First-principles data

| Formula | Space group | Case | Theory | Result | experiment |
|---|---|---|---|---|---|
| Ba2TiSnO6 | Pmm2 | +1% biaxial strain in the (010) plane, other dimensions held | DFT (PBE) | m_e* 0.36 mₑ | - |
| NaBiF6 | Fm-3m | - | MACE-MPA-0 (machine-learned potential) | cell volume per atom 22.8 Å^3/atom | NaBiF6 (R-3): volume = 16.36 Å³/atom (diffraction) |
| In2SbBi | No. 160 | (0001) plane strained biaxially by +0.8% | DFT (PBEsol) | E_strain 1.040 meV per atom; ⟨σ_∥⟩ (tension positive) 0.568 GPa | - |
| WZr3Si2Ge2 | No. 6 | - | SevenNet-0 (machine-learned potential) | lowest ω_opt(Γ) (< 0 if imaginary) 67.82 1/cm | - |